Task: estimate the PET-MAD-S 1.6 (machine-learned potential) result for tetragonal Au1 Ca1 Mg1 Si2 in I-4m2, no. 119 (remark: without LO-TO splitting).
Answer: ω_max(Γ) 449 cm-1

Q: What does PBEsol+D3 give for monoclinic Br4 Na2 Sr1 in C2/m, no. 12?
A: The reciprocal of the direction-averaged inverse hole effective mass is 1.559 m_e.

Task: estimate the DFT-PBEsol result for rhombohedral ordered HgS0.25Se0.5Te0.25 in R3m, no. 160 (on the lattice of Cd4SSe2Te) (remark: without LO-TO splitting).
Answer: ω_max(Γ) 255 cm-1

Q: What does DFT-PBEsol give for zincblende HgTe (-4.5% biaxial strain in the (001) plane, other dimensions held) (remark: without LO-TO splitting)?
A: The ω_max(Γ) is 139 cm-1.
In experiments on HgTe (zinc blende, F-43m), the highest zone-centre phonon is 116 cm⁻¹ (film, 1.5 K, resonant Raman scattering).

Q: What does MS2 give for Li2TlAlSe4 in I-4 (-3% biaxial strain in the (001) plane)?
A: The mean atomic volume is 24.3 Å³ per atom.

Q: What does PET-MAD-S 1.6+D3(BJ) (machine-learned potential) give for rhombohedral Cl1 Cu1 O2 Sr2 in R-3m, no. 166 (remark: without LO-TO splitting)?
A: The ω_max(Γ) is 649 cm-1.

Task: estimate the r2SCAN+D3(BJ)-ATM result for monoclinic Cs2 Li2 O4 Pt1 in C2/m, no. 12 (remark: doubtful).
Answer: reciprocal of the direction-averaged inverse hole effective mass 2.645 m_e

Task: estimate the GFN1-xTB (tight binding) result for rhombohedral ordered Al0.8Ga0.2P0.2As0.8 in R3m, no. 160.
Answer: second-order elastic constant C44 25.73 GPa, Poisson's ratio from the Hill-averaged bulk and shear moduli 0.302, empirically estimated Vickers hardness 4.532 GPa, isotropic aggregate VP 5.245 km s⁻¹, transverse sound velocity vt of the polycrystalline aggregate 2.793 km s⁻¹ and Debye temperature ΘD from the average sound velocity 331.9 K

Task: estimate the r2SCAN+SOC result for LaPd4In2 in I4/mmm.
Answer: near-Fermi-level density of states (DOS, window half-width ≈ 0.2 eV) 0.439 states/eV per atom

Q: What does DFT-PBEsol give for tetragonal Br2 P1 Sb1 Sr4 in I-4m2, no. 119 (remark: doubtful)?
A: The low-frequency dielectric constant is 14.9.

Q: What does DFT-HSE06 give for orthorhombic As5 Ga4 In2 P1 in Pmm2, no. 25 (-1.2% uniaxial strain along [001])?
A: The d_max from Ga to its first coordination shell is 2.475 Å and the average transverse strain is 0.390 %.

Q: What does PBEsol+U give for trigonal Be1 Mg1 Se4 Zn2 in P3m1, no. 156?
A: The me* is 0.15 m_e.

Task: estimate the DFT-HSE06 result for tetragonal Al1 As1 Ga2 Sb2 in I-4m2, no. 119.
Answer: lowest zone-center optical phonon frequency (negative if imaginary) 60.19 cm-1

Q: What does DSH give for trigonal Cs1 F6 Ga1 Zn1 in P312, no. 149 (on the lattice of CsZnAlF6)?
A: The computed electronic band gap is 11.80 eV.

Q: What does optB88-vdW give for CdI2-type ZrTe2?
A: The near-Fermi-level density of states (DOS, window half-width ≈ 0.4 eV) is 0.312 states/eV per atom.

Task: estimate the vdW-DF2 result for rhombohedral Au1 O2 Sc1 in R-3m, no. 166.
Answer: K0 125 GPa